First-principles data

Task: estimate the r2SCAN result for LiOsB (Pnma) (no spin).
Answer: modulus of elasticity in shear 68 GPa and Young's modulus of elasticity 180 GPa

Task: estimate the r2SCAN result for CoFeF$_{7}$ (Imma).
Answer: mass per unit volume 3.37 g cm⁻³, formation energy with respect to competing phases 12 meV atom⁻¹ and cohesive energy per atom 3.88 eV/atom

Q: What does r²SCAN+rVV10 give for BaCu$_{4}$As$_{2}$ (R-3m)?
A: The magnetization M is 0.00 μB/atom.

Q: What does r2SCAN give for LaBO$_{3}$ (R3m)?
A: The calculated E$_{g}$^dir is 4.83 eV.

Q: What does r²SCANh give for Ra$_{2}$ThTiO$_{6}$ (Amm2)?
A: The calculated E$_{g}$^dir is 4.56 eV, the mass per unit volume is 8.07 g cm⁻³ and the formation energy with respect to competing phases is 83 meV atom⁻¹.

Task: estimate the r2SCAN result for CaGeOsO5 (C2/c).
Answer: calculated energy gap 0.65 eV

Task: estimate the r2SCAN result for hexagonal La$_{2}$O$_{3}$ (P-3m1).
Answer: mass per unit volume 6.58 g cm⁻³ and cohesive energy per atom 6.96 eV/atom
Experimentally, La2O3 (P-3m1) has a density of 6500 kg/m³ and a cohesive energy of 6.98 eV per atom (atomization enthalpy at 298 K, from measured heats, thermochemical cycle).

Task: estimate the r2SCAN result for La$_{2}$Hf$_{3}$N$_{6}$ (I4/mmm).
Answer: modulus of elasticity in shear 57.4 GPa and Young's modulus of elasticity 155 GPa

Task: estimate the r²SCAN+U result for Li$_{2}$MoO$_{2}$ (Immm).
Answer: E$_{f}$ -1.81 eV/atom

Task: estimate the r²SCAN+rVV10 result for Ca$_{2}$H$_{3}$Br (P-3m1).
Answer: mass per unit volume 3.06 g cm⁻³, formation energy with respect to competing phases 9 meV atom⁻¹ and cohesive energy per atom 3.27 eV/atom

Task: estimate the HSE06 result for Li$_{2}$BaSi (Pmmn).
Answer: magnetization M 0.00 μB/atom

Task: estimate the r2SCAN result for LiVMoO6 (Cm).
Answer: calculated E$_{g}$^dir 3.10 eV

Q: What does r2SCAN give for MgCrN2 (R-3m)?
A: The magnetization M is 0.50 μB/atom.

Task: estimate the r2SCAN result for Ca2MnPdSi (Cmcm).
Answer: magnetization M 0.00 μB/atom

Task: estimate the r²SCANh result for Ba$_{2}$LaNbO$_{6}$ (C2/m).
Answer: average volume per atom 16.1 Å3/atom
When Ba2LaNbO6 (C2/m) is measured, the volume is 15.61 Å³/atom (300 K, diffraction).

Task: estimate the r²SCAN+rVV10 result for CsMnFeS$_{3}$ (C222$_{1}$).
Answer: mass per unit volume 3.69 g cm⁻³, formation energy with respect to competing phases 24 meV atom⁻¹ and cohesive energy per atom 4.14 eV/atom

Task: estimate the r²SCAN+U+rVV10 result for CrO(OH) (P212121).
Answer: magnetization M 0.00 μB/atom

Q: What does r²SCAN+U give for LuFe$_{4}$Hf$_{3}$O$_{12}$ (Cmcm)?
A: The mass per unit volume is 8.90 g cm⁻³ and the formation energy with respect to competing phases is 65 meV atom⁻¹.

Task: estimate the DD-RSH-CAM with spin-orbit coupling result for orthorhombic InS.
Answer: calculated lowest direct band-to-band transition energy minus band gap in DD-RSH-CAM 0.59 eV

Task: estimate the PBE result for Hf$_{2}$Ga (I4/mcm).
Answer: modulus of elasticity in shear 61 GPa and Young's modulus of elasticity 156 GPa

Q: What does r2SCAN give for LiCo$_{2}$Sb$_{6}$ (R-3)?
A: The mass per unit volume is 7.38 g cm⁻³, the formation energy with respect to competing phases is 113 meV atom⁻¹, the cohesive energy per atom is 3.04 eV/atom and the total DOS at the Fermi energy is 0.26 per eV per atom.

Q: What does r²SCANh give for CuMoS$_{2}$ (Pc)?
A: The energy gap at the r²SCANh level is 1.24 eV and the minimum direct gap minus fundamental gap from r2SCANh is 0.07 eV.

Q: What does r2SCAN give for La$_{2}$Ru$_{2}$Rh$_{3}$B$_{4}$ (Fmmm)?
A: The mass per unit volume is 8.81 g cm⁻³, the cohesive energy per atom is 6.30 eV/atom and the total DOS at the Fermi energy is 0.43 per eV per atom.

Q: What does r²SCAN+rVV10 give for CaPtO$_{3}$ (R-3)?
A: The average volume per atom is 12.6 Å3/atom.
Experiment gives CaPtO3 (Cmcm) a volume of 11.40 Å³/atom (diffraction).